DFT (LDA) gives trigonal barium disilicide (P-3m1) a lowest optical phonon at the zone centre (negative if imaginary) of 147.0 cm⁻¹.

DFT-PBEsol predicts that AlGaAsSb (Pmc21) (+0.5% equibiaxial strain in (100)) (remark: without LO-TO splitting) has a highest zone-center phonon of 344 cm-1.

DFT (r2SCAN) gives TiW2SiC4 (P3m1) (-1% equibiaxial strain in (0001)) a lattice constant a of 3.171 Å, a lattice constant c of 11.11 Å, a density of 8.439 g/cm³, a mean distance to the nearest neighbour of 1.954 Å, a shortest distance from W to its first shell of neighbours of 1.974 Å and a longest distance from W to its first shell of neighbours of 2.053 Å.

B1WC predicts that CaAl2O4 (P21/m) (+2.4% uniaxial strain along [100]) has a theoretical smallest direct gap of 6.610 eV.

DFT (r2SCAN) gives SrHfIrAl (F-43m) a hole mass (harmonic mean over directions) of 0.374 m_e and a median energy of the optical transitions of 2.494 eV.

DFT (LDA) gives Mn2FeZn (P4/mmm) a magnetic moment of 1.58 μB/atom.

DFT-PBEsol gives SrBa2PbTeSe3 (Pm) an electron effective mass of 0.40 m_e.

hybrid DFT (HSE06) predicts that Hf3Si4C7 (R3m) has a lowest optical phonon at the zone centre (negative if imaginary) of -27.24 cm⁻¹.

DFT-PBEsol gives Mn2P (dimanganese phosphide) (P4/nmm) (remark: not the ground state) a magnetic moment of 1.26 μB/atom.

DFT (LDA) predicts that GaB2P3 (P3m1) (-0.8% equibiaxial strain in (0001)) has a volume of 13.9 Å³/atom.

HISS gives Cu5Si (pentacopper silicide) (P-62m) (-3% [11-20] uniaxial strain, lateral dimensions fixed) a density of states within about 0.2 eV of the Fermi level of 0.210 states/eV per atom, an energy relative to the unstrained cell of 5.960 meV/atom and a uniaxial stress, positive in tension of -5.402 GPa.

DFT (r2SCAN) gives CaGa2SiN4 (I-42m) (remark: without LO-TO splitting) a highest zone-center phonon of 830 cm-1.

hybrid DFT (HSE06) gives Zr3C2 (R-3m) a density of states within about 0.2 eV of the Fermi level of 0.332 states/eV per atom.

DFT-PBEsol predicts that FeB-type hafnium monosilicide has a formation energy of -0.90 eV/atom. Experiment gives it a formation enthalpy of -142 kJ/mol (298 K).

PET-OMAD-S (machine-learned potential) gives Si7C (P-4m2) (-2.4% equibiaxial strain in (110)) a mean lattice thermal conductivity at 300 K of 32.38 W/(m K), a lattice thermal conductivity across the c axis at 300 K of 37.12 W/(m K), a lattice thermal conductivity along the c axis at 300 K of 22.90 W/(m K) and a mean lattice thermal conductivity at 300 K with a single isotope of each element of 33.23 W/(m K).

SG4 gives ZnMgBa6Se8 (R32) a volume of 31.6 Å³/atom.

SG4 gives TaNa3SSe3 (R3m) (remark: doubtful) a hole mass (harmonic mean over directions) of 4.214 m_e.

PET-OMat-S+D3(BJ) (machine-learned potential) predicts that rocksalt zinc oxide (Fm-3m) (uniaxial [001] strain of -0.75%) has a volume of 9.9 Å³/atom. Experiment gives unstrained ZnO (P63mc) a volume of 11.90 Å³/atom (293 K, diffraction).

PET-OMat-S (machine-learned potential) gives HgNaCsS2 (I-4m2) a bulk modulus of 20 GPa.

hybrid DFT (HSE06) gives alpha-zinc pyrovanadate (+3% equibiaxial strain in (001)) a theoretical band gap of 4.13 eV.

DFT-PBEsol predicts that GaIr2Ti (P4/mmm) has a resistivity times mean free path, ρλ (mean over directions) of 9.183 10⁻¹⁶ Ω m², a resistivity times mean free path, ρλ (in the basal plane) of 10.19 10⁻¹⁶ Ω m², a resistivity times mean free path, ρλ (along c) of 7.668 10⁻¹⁶ Ω m², a Poisson's ratio (Hill average) of 0.325, a longitudinal speed of sound in a polycrystal of 5.068 km/s and a transverse speed of sound in a polycrystal of 2.579 km/s.

SevenNet-0 (machine-learned potential) gives Ba2N2H (C2/c) (-2% biaxial strain in the (001) plane) a lowest optical phonon at the zone centre (negative if imaginary) of 63.80 cm⁻¹.

DFT (r2SCAN) predicts that NdCsS2 (P63/mmc) (under 3 GPa pressure) has a volume of 29.3 Å³/atom.

SevenNet-l3i5 (machine-learned potential) gives NiW2Ta3 (P4/mmm) a bulk modulus of 241 GPa.

GAM predicts that Al2CuAgTe4 (I-42m) has a formation energy of 0.01 eV/atom.

DFT (r2SCAN) predicts that Li2Si (R-3m) has a volume of 16.8 Å³/atom.

MACE-MPA-0 (machine-learned potential) gives Zn2CuZr3 (P4/mmm) (same cell size and shape as Ti3CuZn2) (remark: without LO-TO splitting) a highest zone-center phonon of 271 cm-1.

optB86b-vdW predicts that Pd5Pb (C2/m) (remark: doubtful: it includes the strain energy of another functional's geometry) has a formation energy of -0.18 eV/atom.

r2SCAN+rVV10 predicts that AlNiO3 (R-3) has a density of states within about 0.2 eV of the Fermi level of 0.409 states/eV per atom, a spin polarisation near the Fermi level of 100 % and a largest spin moment on one atom of 1.005 μB.

MS-PBEl predicts that GaAgTeS (I212121) has an electron effective mass of 0.11 m_e.

BEEF-vdW gives AuCa2O2Br (R-3m) (remark: without LO-TO splitting) a highest zone-center phonon of 550 cm-1.

HSE06+BSE predicts that alpha-calcium fluoride (uniaxial [110] strain of +0.75%) has a binding energy of the lowest direct exciton of 1.317 eV, an energy of the lowest bright exciton of 8.343 eV and a refractive index at 589 nm with excitons of 1.573. Experimentally, unstrained CaF2 (Fm-3m) has an exciton binding energy of 1 eV (single crystal, from exciton peak to conduction band bottom, spectra accuracy about 0.6 eV, X-ray emission/quantum yield spectra). Experimentally, unstrained CaF2 (cubic, Fm-3m) has a refractive index of 1.4338 (single crystal, at 589 nm, 298 K).